DFT results

When Lu2InS (space group R-3m) is calculated with DFT-r2SCAN, the average DOS within approximately ±0.2 eV of the Fermi level is 0.396 states/eV per atom, the ⟨v$_{F}$⟩ is 5.544 10⁵ m/s, the ħω_p (directional average) is 4.233 eV, the intraband plasma frequency ω$_{p}$ (E ∥ ab) is 4.496 eV, the Drude plasma energy ħω_p along the c axis is 3.650 eV and the direction-averaged ρλ is 17.82 10⁻¹⁶ Ω m².
We ran MS-B86bl on MgTi2B6 (space group P6/mmm) and found that its average DOS within approximately ±0.2 eV of the Fermi level is 0.198 states/eV per atom.
We ran DFT-HSE06 on intermetallic TaRu$_{5}$ (space group P4/mmm, No. 123) (lattice fixed to that of TaCu$_{5}$) and found that its average DOS within approximately ±0.2 eV of the Fermi level is 0.783 states/eV per atom.
We ran DFT-HSE06 on Zr2MoTiSi4 (space group Pm) and found that its average DOS within approximately ±0.2 eV of the Fermi level is 0.359 states/eV per atom.
We ran DFT-r2SCAN on the calcium cadmium magnesium silicide CaCdMgSi$_{2}$ (space group I$\bar{4}$m2, No. 119) and found that its average DOS within approximately ±0.2 eV of the Fermi level is 0.310 states/eV per atom.
When sudovikovite (platinum(IV) selenide) (sheared by +2.25% between the [11$\bar{2}$0] and [0001] axes) is calculated with HSE06+D3(BJ) (remark: doubtful: it relaxed to a cell whose proportions differ from the given one's by over 8%), the average DOS within approximately ±0.2 eV of the Fermi level is 0.172 states/eV per atom, the ⟨v$_{F}$⟩ is 3.945 10⁵ m/s, the E$_{strained}$ − E$_{unstrained}$ is 1.775 meV per atom and the shearing stress is 1.379 GPa.
When the magnesium platinum gallium germanide Mg$_{3}$PtGa$_{3}$Ge$_{2}$ (space group P$\bar{6}$2m, No. 189) is calculated with LDA (VWN), the average DOS within approximately ±0.2 eV of the Fermi level is 0.179 states/eV per atom.
When intermetallic SrMg$_{2}$Ag$_{3}$ (space group P6/mmm, No. 191) is calculated with optB88-vdW, the average DOS within approximately ±0.2 eV of the Fermi level is 0.384 states/eV per atom.
We ran DFT-r2SCAN on Tb2O2S (space group P-3m1) and found that its average DOS within approximately ±0.2 eV of the Fermi level is 2.510 states/eV per atom, its spin polarization near the Fermi level is -100 % and its highest spin moment of any atom is 5.911 μB. When it is measured, the ordered moment is 7.2 μB (single crystal, for Tb, 4.2 K, single-crystal neutron diffraction).
When intermetallic Ta$_{3}$AuZn$_{2}$ (space group P4/mmm, No. 123) (lattice fixed to that of Ta$_{3}$CuZn$_{2}$) is calculated with r2SCAN-L, the average DOS within approximately ±0.2 eV of the Fermi level is 0.462 states/eV per atom.
We ran DFT-r2SCAN on HfV$_{3}$CN$_{3}$ (space group Amm2, No. 38) (lattice fixed to that of HfNb$_{3}$CN$_{3}$) and found that its average DOS within approximately ±0.2 eV of the Fermi level is 0.381 states/eV per atom.
When WReS$_{3}$Se (space group P3m1, No. 156) is calculated with vdW-DF2, the average DOS within approximately ±0.2 eV of the Fermi level is 0.772 states/eV per atom.